Computed values

crystal	space group	case	functional	remark	result	observed
La₂TiIr₄Ge₃	C222, No. 21	Cu replacing Ir (Cu_Ir) (site 1 of 3), 1 in 12	DFT (PBEsol)	-	D(E) averaged from about 0.4 eV below to about 0.4 eV above E_F 0.693 states/eV per atom	-
Pt	I4/mmm, No. 139	(110) face, 7.1 Å film	hybrid DFT (HSE06)	-	calculated electronic band gap 0.0 eV	bulk Pt (Fm-3m): band gap 0 eV (a metal, no gap)
NbNi5	F-43m	Mo substituting for Nb, 1 in 4	HISS	-	D(E) averaged from about 0.4 eV below to about 0.4 eV above E_F 0.441 states/eV per atom	-
Na₂TlBiI₆	R3, No. 146	neutral antisite Tl on the Na sublattice (Tl_Na) (site 2 of 2), 30-atom cell	hybrid DFT (HSE06)	-	calculated widest gap in the density of states around E_F 2.781 eV; calculated energy gap between occupied and unoccupied states 2.781 eV	-
Ba₄BiI₅	Immm, No. 71	neutral missing Ba atom (v_Ba) (6-fold site), 30-atom cell, from the pure elements	WC	doubtful: it includes the strain energy of another functional's geometry	E_form 4.2 eV	-
Cd₅ZnSe₅Te	Pmm2, No. 25	Tl replacing Cd (Tl_Cd) (site 5 of 5), 1 in 10	hybrid DFT (HSE06)	-	calculated widest gap in the density of states around E_F 0.440 eV; calculated energy gap between occupied and unoccupied states 0.000 eV	-
In₂Ga₂N₃As	P3m1, No. 156	(112̄0) face, 5.3 Å film	hybrid DFT (HSE06)	-	valence band maximum below the vacuum level 5.5 eV	-
Hf₆CuAs₂	P6̄2m, No. 189	-	PET-OMat-S (machine-learned potential)	-	Hill-averaged shear modulus G_H 68.25 GPa; aggregate Young's modulus Y (VRH) 174.5 GPa; elastic tensor component C11 223.2 GPa; elastic tensor component C12 87.35 GPa; elastic tensor component C13 97.25 GPa; elastic tensor component C33 177.8 GPa	-
Zr4CSb2As	P-3m1	(11-20) surface, 3.6 Å film	DFT (PBEsol)	-	surface formation energy 1.3 J/m2	-
InGa₃AsPSb₂	I2₁2₁2₁, No. 24	-	DFT (r2SCAN)	doubtful: the gap is so narrow that the bands may be inverted	hole conductivity effective mass (directional harmonic mean) 0.063 m_0	-
Y₄GaTeSe₂	P2/m, No. 10	-	DFT (r2SCAN)	-	D(E) averaged from about 0.4 eV below to about 0.4 eV above E_F 0.351 states/eV per atom	-
Fr₂NiCl₆	Fm3̄m, No. 225	-	hybrid DFT (HSE06)	-	cell volume per atom 33 A^3/atom	-
VTe2	P-3m1	Ti substituting for V, 1 in 9	hybrid DFT (HSE06)	-	total magnetization of the cell 11.25 μ_B; maximum atom-resolved spin moment 1.907 μ_B	-
TiTaSn	-	(001) film, about 7 Å thick, with Pb for the outermost Sn	hybrid DFT (HSE06)	-	electron work function 4.0 eV	-
TiAlCu₃	R3m, No. 160	-	DFT (PBEsol)	-	D(E) averaged from about 0.4 eV below to about 0.4 eV above E_F 0.700 states/eV per atom; spin polarization ratio near the Fermi energy 7.12 %; maximum atom-resolved spin moment 0.141 μ_B	-
AlNbO4	P2	P substituting for O (site 4 of 6), 1 in 24	DFT (r2SCAN)	-	substitutional energy 6.1 eV	-